The (001) face of rock-salt TaC (slab thickness = 6.7 Å) was studied in DFT-PBEsol, where its vacuum work function equals 3.60 eV. Experiment gives the (001) surface of TaC (Fm-3m) a work function of 4.3 eV ((001) face, experiment quoted from Aizawa). Within PET-MAD-S 1.6 (machine-learned potential), ZrTiN (space group Pmn21) is found to have an average volume per atom of 14.2 Å3/atom. cubic perovskite SrCsF3 was studied in DFT-PBEsol, where its average volume per atom equals 21.4 Å3/atom. Within mBJ, Bi substituting for Ge (site 1 of 3) in Ge3SiO8 (space group Pmmm) (1 in 9) (remark: doubtful) is found to have a net magnetic moment of the simulation cell (spin only) of 0.333 Bohr magnetons and a highest spin magnetic moment among all atomic sites of 0.086 Bohr magnetons.